First-principles data

Cd2VP2O9 (Cc, #9)
functional: a learned potential, on a structure that the potential relaxed and DFT didn't
equilibrium volume V_0 from ML force field relaxation only (no DFT relaxation): 13.81 Å^3/atom
MLIP formation energy (MLIP-relaxed structure, no DFT relaxation): -2.251 eV/atom
machine-learned force field energy above the hull of competing phases (MLFF-optimised geometry, not optimised by DFT): 54 meV per atom

Mg2BeB2C3 (Cmcm, #63)
functional: a learned potential, on a structure that the potential relaxed and DFT didn't
equilibrium volume V_0 from ML force field relaxation only (no DFT relaxation): 9.27 Å^3/atom
MLIP formation energy (MLIP-relaxed structure, no DFT relaxation): -0.078 eV/atom
machine-learned force field energy above the hull of competing phases (MLFF-optimised geometry, not optimised by DFT): 136 meV per atom

Mn2TlAs2 (I4/mmm, #139)
functional: a learned potential, on a structure that the potential relaxed and DFT didn't
equilibrium volume V_0 from ML force field relaxation only (no DFT relaxation): 21.94 Å^3/atom
MLIP formation energy (MLIP-relaxed structure, no DFT relaxation): -0.146 eV/atom
machine-learned force field energy above the hull of competing phases (MLFF-optimised geometry, not optimised by DFT): 137 meV per atom

RhAs (Pnma, #62)
functional: a learned potential, on a structure that the potential relaxed and DFT didn't
equilibrium volume V_0 from ML force field relaxation only (no DFT relaxation): 15.28 Å^3/atom
MLIP formation energy (MLIP-relaxed structure, no DFT relaxation): -0.538 eV/atom
machine-learned force field energy above the hull of competing phases (MLFF-optimised geometry, not optimised by DFT): 3 meV per atom
observed: volume = 15.09 Å³/atom (diffraction)

V4C3N (R-3m)
functional: a learned potential, on a structure that the potential relaxed and DFT didn't
equilibrium volume V_0 from ML force field relaxation only (no DFT relaxation): 8.78 Å^3/atom
MLIP formation energy (MLIP-relaxed structure, no DFT relaxation): -0.587 eV/atom
machine-learned force field energy above the hull of competing phases (MLFF-optimised geometry, not optimised by DFT): 110 meV per atom

BaB3C2N (Cmcm, #63)
functional: a learned potential, on a structure that the potential relaxed and DFT didn't
equilibrium volume V_0 from ML force field relaxation only (no DFT relaxation): 13.32 Å^3/atom
MLIP formation energy (MLIP-relaxed structure, no DFT relaxation): -0.629 eV/atom
machine-learned force field energy above the hull of competing phases (MLFF-optimised geometry, not optimised by DFT): 1 meV per atom

SrPdBi2 (Cmcm, #63)
functional: a learned potential, on a structure that the potential relaxed and DFT didn't
equilibrium volume V_0 from ML force field relaxation only (no DFT relaxation): 27.71 Å^3/atom
MLIP formation energy (MLIP-relaxed structure, no DFT relaxation): -0.646 eV/atom
machine-learned force field energy above the hull of competing phases (MLFF-optimised geometry, not optimised by DFT): 21 meV per atom

BeB11CAs3 (P1, #1)
functional: a learned potential, on a structure that the potential relaxed and DFT didn't
equilibrium volume V_0 from ML force field relaxation only (no DFT relaxation): 10.04 Å^3/atom
MLIP formation energy (MLIP-relaxed structure, no DFT relaxation): -0.022 eV/atom
machine-learned force field energy above the hull of competing phases (MLFF-optimised geometry, not optimised by DFT): 188 meV per atom

MnFe2C (Pnma, #62)
functional: a learned potential, on a structure that the potential relaxed and DFT didn't
equilibrium volume V_0 from ML force field relaxation only (no DFT relaxation): 9.49 Å^3/atom
MLIP formation energy (MLIP-relaxed structure, no DFT relaxation): 0.079 eV/atom
machine-learned force field energy above the hull of competing phases (MLFF-optimised geometry, not optimised by DFT): 99 meV per atom

Ni3Pd5Te (I4/mmm, #139)
functional: a learned potential, on a structure that the potential relaxed and DFT didn't
equilibrium volume V_0 from ML force field relaxation only (no DFT relaxation): 14.49 Å^3/atom
MLIP formation energy (MLIP-relaxed structure, no DFT relaxation): -0.112 eV/atom
machine-learned force field energy above the hull of competing phases (MLFF-optimised geometry, not optimised by DFT): 53 meV per atom

TaAl (Fd-3m, #227)
functional: a learned potential, on a structure that the potential relaxed and DFT didn't
equilibrium volume V_0 from ML force field relaxation only (no DFT relaxation): 16.55 Å^3/atom
MLIP formation energy (MLIP-relaxed structure, no DFT relaxation): 0.038 eV/atom
machine-learned force field energy above the hull of competing phases (MLFF-optimised geometry, not optimised by DFT): 339 meV per atom
observed: TaAl (phase not stated): formation enthalpy = -19.2 kcal/mol, or -0.416 eV/atom (298 K)

AlB3C3 (Pnma, #62)
functional: a learned potential, on a structure that the potential relaxed and DFT didn't
equilibrium volume V_0 from ML force field relaxation only (no DFT relaxation): 9.24 Å^3/atom
MLIP formation energy (MLIP-relaxed structure, no DFT relaxation): -0.037 eV/atom
machine-learned force field energy above the hull of competing phases (MLFF-optimised geometry, not optimised by DFT): 112 meV per atom

MgBeC (P63/mmc, #194)
functional: a learned potential, on a structure that the potential relaxed and DFT didn't
equilibrium volume V_0 from ML force field relaxation only (no DFT relaxation): 9.42 Å^3/atom
MLIP formation energy (MLIP-relaxed structure, no DFT relaxation): -0.015 eV/atom
machine-learned force field energy above the hull of competing phases (MLFF-optimised geometry, not optimised by DFT): 160 meV per atom

RbMgScS3 (Cmcm)
functional: a learned potential, on a structure that the potential relaxed and DFT didn't
equilibrium volume V_0 from ML force field relaxation only (no DFT relaxation): 24.17 Å^3/atom
MLIP formation energy (MLIP-relaxed structure, no DFT relaxation): -1.846 eV/atom
machine-learned force field energy above the hull of competing phases (MLFF-optimised geometry, not optimised by DFT): 72 meV per atom

AuTaN2 (R-3m, #166)
functional: a learned potential, on a structure that the potential relaxed and DFT didn't
equilibrium volume V_0 from ML force field relaxation only (no DFT relaxation): 13.17 Å^3/atom
MLIP formation energy (MLIP-relaxed structure, no DFT relaxation): -0.409 eV/atom
machine-learned force field energy above the hull of competing phases (MLFF-optimised geometry, not optimised by DFT): 306 meV per atom

FeRe2O15H12 (P-1)
functional: a learned potential, on a structure that the potential relaxed and DFT didn't
equilibrium volume V_0 from ML force field relaxation only (no DFT relaxation): 11.31 Å^3/atom
MLIP formation energy (MLIP-relaxed structure, no DFT relaxation): -1.259 eV/atom
machine-learned force field energy above the hull of competing phases (MLFF-optimised geometry, not optimised by DFT): 20 meV per atom

Hf3P2S3 (C2/m)
functional: a learned potential, on a structure that the potential relaxed and DFT didn't
equilibrium volume V_0 from ML force field relaxation only (no DFT relaxation): 20.41 Å^3/atom
MLIP formation energy (MLIP-relaxed structure, no DFT relaxation): -1.426 eV/atom
machine-learned force field energy above the hull of competing phases (MLFF-optimised geometry, not optimised by DFT): 159 meV per atom

Ba3Sc4O9 (P-6c2, #188)
functional: a learned potential, on a structure that the potential relaxed and DFT didn't
equilibrium volume V_0 from ML force field relaxation only (no DFT relaxation): 14.61 Å^3/atom
MLIP formation energy (MLIP-relaxed structure, no DFT relaxation): -3.553 eV/atom
machine-learned force field energy above the hull of competing phases (MLFF-optimised geometry, not optimised by DFT): 79 meV per atom

CoAl2 (I4/mmm, #139)
functional: a learned potential, on a structure that the potential relaxed and DFT didn't
equilibrium volume V_0 from ML force field relaxation only (no DFT relaxation): 12.76 Å^3/atom
MLIP formation energy (MLIP-relaxed structure, no DFT relaxation): -0.408 eV/atom
machine-learned force field energy above the hull of competing phases (MLFF-optimised geometry, not optimised by DFT): 69 meV per atom

Nb6Si (I4/mcm, #140)
functional: a learned potential, on a structure that the potential relaxed and DFT didn't
equilibrium volume V_0 from ML force field relaxation only (no DFT relaxation): 17.45 Å^3/atom
MLIP formation energy (MLIP-relaxed structure, no DFT relaxation): -0.050 eV/atom
machine-learned force field energy above the hull of competing phases (MLFF-optimised geometry, not optimised by DFT): 224 meV per atom

Ca2V5O12 (P21, #4)
functional: a learned potential, on a structure that the potential relaxed and DFT didn't
equilibrium volume V_0 from ML force field relaxation only (no DFT relaxation): 11.73 Å^3/atom
MLIP formation energy (MLIP-relaxed structure, no DFT relaxation): -2.674 eV/atom
machine-learned force field energy above the hull of competing phases (MLFF-optimised geometry, not optimised by DFT): 125 meV per atom

Al3SiP2 (P-3m1, #164)
functional: a learned potential, on a structure that the potential relaxed and DFT didn't
equilibrium volume V_0 from ML force field relaxation only (no DFT relaxation): 20.66 Å^3/atom
MLIP formation energy (MLIP-relaxed structure, no DFT relaxation): -0.266 eV/atom
machine-learned force field energy above the hull of competing phases (MLFF-optimised geometry, not optimised by DFT): 244 meV per atom

Fe2Ni (I4/mmm, #139)
functional: a learned potential, on a structure that the potential relaxed and DFT didn't
equilibrium volume V_0 from ML force field relaxation only (no DFT relaxation): 11.40 Å^3/atom
MLIP formation energy (MLIP-relaxed structure, no DFT relaxation): -0.029 eV/atom
machine-learned force field energy above the hull of competing phases (MLFF-optimised geometry, not optimised by DFT): 24 meV per atom

Pt2ZrSe4 (P2/m)
functional: a learned potential, on a structure that the potential relaxed and DFT didn't
equilibrium volume V_0 from ML force field relaxation only (no DFT relaxation): 21.13 Å^3/atom
MLIP formation energy (MLIP-relaxed structure, no DFT relaxation): -0.808 eV/atom
machine-learned force field energy above the hull of competing phases (MLFF-optimised geometry, not optimised by DFT): 58 meV per atom

KAl5P4Te2 (I-4m2, #119)
functional: a learned potential, on a structure that the potential relaxed and DFT didn't
equilibrium volume V_0 from ML force field relaxation only (no DFT relaxation): 23.73 Å^3/atom
MLIP formation energy (MLIP-relaxed structure, no DFT relaxation): -0.791 eV/atom
machine-learned force field energy above the hull of competing phases (MLFF-optimised geometry, not optimised by DFT): 40 meV per atom

BeAl2B8C8 (P3m1)
functional: a learned potential, on a structure that the potential relaxed and DFT didn't
equilibrium volume V_0 from ML force field relaxation only (no DFT relaxation): 8.75 Å^3/atom
MLIP formation energy (MLIP-relaxed structure, no DFT relaxation): -0.061 eV/atom
machine-learned force field energy above the hull of competing phases (MLFF-optimised geometry, not optimised by DFT): 95 meV per atom

Ti9OsCuTe (P-1, #2)
functional: a learned potential, on a structure that the potential relaxed and DFT didn't
equilibrium volume V_0 from ML force field relaxation only (no DFT relaxation): 16.48 Å^3/atom
MLIP formation energy (MLIP-relaxed structure, no DFT relaxation): -0.239 eV/atom
machine-learned force field energy above the hull of competing phases (MLFF-optimised geometry, not optimised by DFT): 49 meV per atom

SrScZrAs3 (P21/m, #11)
functional: a learned potential, on a structure that the potential relaxed and DFT didn't
equilibrium volume V_0 from ML force field relaxation only (no DFT relaxation): 23.00 Å^3/atom
MLIP formation energy (MLIP-relaxed structure, no DFT relaxation): -1.359 eV/atom
machine-learned force field energy above the hull of competing phases (MLFF-optimised geometry, not optimised by DFT): 23 meV per atom

Na4CuO3 (Cm, #8)
functional: a learned potential, on a structure that the potential relaxed and DFT didn't
equilibrium volume V_0 from ML force field relaxation only (no DFT relaxation): 13.24 Å^3/atom
MLIP formation energy (MLIP-relaxed structure, no DFT relaxation): -1.252 eV/atom
machine-learned force field energy above the hull of competing phases (MLFF-optimised geometry, not optimised by DFT): 73 meV per atom

Pb2TiO5 (Cmce)
functional: a learned potential, on a structure that the potential relaxed and DFT didn't
equilibrium volume V_0 from ML force field relaxation only (no DFT relaxation): 13.41 Å^3/atom
MLIP formation energy (MLIP-relaxed structure, no DFT relaxation): -1.770 eV/atom
machine-learned force field energy above the hull of competing phases (MLFF-optimised geometry, not optimised by DFT): 123 meV per atom

CuHgO2 (P21/c, #14)
functional: a learned potential, on a structure that the potential relaxed and DFT didn't
equilibrium volume V_0 from ML force field relaxation only (no DFT relaxation): 12.58 Å^3/atom
MLIP formation energy (MLIP-relaxed structure, no DFT relaxation): -0.571 eV/atom
machine-learned force field energy above the hull of competing phases (MLFF-optimised geometry, not optimised by DFT): 37 meV per atom

ScSi (Immm, #71)
functional: a learned potential, on a structure that the potential relaxed and DFT didn't
equilibrium volume V_0 from ML force field relaxation only (no DFT relaxation): 17.77 Å^3/atom
MLIP formation energy (MLIP-relaxed structure, no DFT relaxation): -0.675 eV/atom
machine-learned force field energy above the hull of competing phases (MLFF-optimised geometry, not optimised by DFT): 147 meV per atom